First-principles data

formula	symmetry	system	method	mean atomic volume [Å3/atom]	lab value
wurtzite ZnO	P63mc	+0.8% biaxial strain in the (0001) plane	Tersoff (force field)	12	unstrained ZnO (P63mc): volume = 11.80 Å³/atom (diffraction)